We ran LAK on rock-salt ytterbium(II) sulfide (remark: the same as its TO mode, since it is a metal in this method) and found that its LO phonon at Γ is 212 cm⁻¹. Measurements on it find a zone-centre LO phonon of 276 cm⁻¹ (77 K, IR).

When dysprosium ferrite orthoferrite is calculated with r2SCAN0 (remark: in its own antiferromagnetic order; 4f moments left out), the net moment is 0.0 μB per atom.

When aragonite-type strontium carbonate is calculated with r2SCANh, the lattice constant a is 5.990 Å, the lattice constant b is 5.103 Å and the lattice constant c is 8.413 Å. Experimentally, SrCO3 (Pnma) has a = 6.023 Å (powder X-ray diffraction, on the paper's own axes).

We ran RPBE on wurtzite aluminium nitride and found that its elastic constant C33 is 342 GPa, its elastic constant C44 is 110 GPa and its elastic constant C66 is 121 GPa. Measurements on it find a C33 of 395 GPa (wurtzite), a C44 of 120 GPa (wurtzite, 300 K) and a C66 of 130 GPa.

When YNi2B2C (I4/mmm) is calculated with r2SCAN+rVV10, the net moment is 0.0 μB per atom.

When YFe3 (R-3m) is calculated with rVV10, the spin moment of Y is 0.27 μB and the spin moment of Fe is 2.11 μB. Experiment gives it an ordered moment of 1.77 μB (polycrystal, for Fe, 2 K, mean over Fe sites).

We ran GGA-PBEsol on perovskite potassium magnesium trifluoride (#221) (using the r²SCAN-relaxed structure) (remark: on the structure from r²SCAN, of the electrons alone, at long wavelengths) and found that its refractive index is 1.46 and its birefringence is 0.000. Experimentally, it has a refractive index of 1.404 (powder, at 589 nm, grain immersion).

We ran r2SCAN+rVV10 on galenobismutite (Bi₂PbS₄) and found that its lattice constant a is 11.846 Å, its lattice constant b is 4.062 Å and its lattice constant c is 14.552 Å. Experiment gives it a = 11.79, b = 4.1, c = 14.59 Å (diffraction, on the paper's own axes).